{"formula": "Al₂GaInSe₆", "sg": "Pm", "case": "+4.5% shear strain between [001] and [010]", "xc": "GGA-PBEsol", "electron effective mass m* [m_e]": 0.19}
{"formula": "Al₂SnGeO₆", "sg": "R3", "case": "+2.4% biaxial strain in the (0001) plane", "xc": "GGA-PBEsol", "electron effective mass m* [m_e]": 0.72}
{"formula": "Ni₃Pd₂RuSi₃", "sg": "Amm2", "case": "+3% biaxial strain in the (001) plane", "xc": "SevenNet-l3i5 (machine-learned potential)", "cell volume per atom [A^3/atom]": 12.9}
{"formula": "VHfN₂", "sg": "P4/mmm", "case": "-3.6% uniaxial strain along [100]", "xc": "MACE-MPA-0 (machine-learned potential)", "remark": "not the ground state", "cell volume per atom [A^3/atom]": 10.3}
{"formula": "rock-salt CdTe", "sg": "Fm-3m", "xc": "LAK", "cell volume per atom [A^3/atom]": 30.2, "expt.": "CdTe (F-43m): volume 34.01 Å³/atom (diffraction)"}
{"formula": "TiSiO₄ (titanium orthosilicate)", "sg": "Cmmm", "xc": "GGA-PBE", "hole conductivity effective mass (directional harmonic mean) [m_e]": 1.912, "Hill shear modulus [GPa]": 142.8, "VRH-averaged elastic modulus E [GPa]": 355.6}
{"formula": "ZrSi₅N₈", "sg": "I4̄", "case": "+1.6% uniaxial strain along [100]", "xc": "GFN1-xTB (tight binding)", "E_strained − E_unstrained [meV per atom]": 0.858, "applied uniaxial stress (σ > 0 for tension) [GPa]": 1.564}
{"formula": "TiN (titanium nitride)", "xc": "GGA-PBE", "average DOS within approximately ±0.2 eV of the Fermi level [states/eV per atom]": 0.406, "mean carrier speed at the Fermi energy [10⁵ m/s]": 7.273}
{"formula": "MoHfS₄", "sg": "P6̄m2", "case": "-0.5% biaxial strain in the (0001) plane", "xc": "PBE+D3(BJ)", "E_strained − E_unstrained [meV per atom]": 0.810, "mean in-plane stress (negative in compression) [GPa]": -1.207}
{"formula": "Re₂W₂SSe₇", "sg": "Pm", "case": "+3.6% uniaxial strain along [100], other dimensions held", "xc": "r²SCAN+D3(BJ)", "⟨dNN⟩ [Å]": 2.482, "minimum first-shell distance around S [Å]": 2.371, "distance from sulfur to the furthest atom in its first coordination sphere [Å]": 2.399}
{"formula": "NbRuPb₂O₆", "sg": "P4/mmm", "xc": "MACE-MPA-0 (machine-learned potential)", "formation energy from the elements [eV per atom]": -1.66}
{"formula": "ZrSiC2", "sg": "P4/mmm", "xc": "SevenNet-l3i5 (machine-learned potential)", "remark": "doubtful: it relaxed to a cell whose proportions differ from the given one's by over 8%", "elastic tensor component C44 [GPa]": 73.55, "Poisson's ratio (Hill)": 0.254, "aggregate compressional wave velocity VP [km/s]": 8.483, "transverse elastic wave velocity in the polycrystal [km/s]": 4.872, "ΘD (elastic) [K]": 711.8}
{"formula": "Sn₃CdO₄", "sg": "P4mm", "xc": "rev-vdW-DF2", "hole conductivity effective mass (directional harmonic mean) [m_e]": 0.908}
{"formula": "LaCoZn", "sg": "Pnma", "xc": "GGA-PBE", "cell volume per atom [A^3/atom]": 19.4}
{"formula": "ordered W₀.₅Mo₀.₅Se₂", "sg": "P6̄m2", "case": "at 4 GPa", "xc": "GLLB-SC", "calculated minimum direct band gap [eV]": 1.646, "expt.": "W0.5Mo0.5Se2 (alloy, P63/mmc) at ambient pressure: smallest direct gap 1.56 eV (optical absorption at room temperature)"}
{"formula": "NbW₃Ta₂C₆", "sg": "Cm", "xc": "GGA-PBEsol", "mean distance between the niobium site and the 6 closest atoms [Å]": 2.233}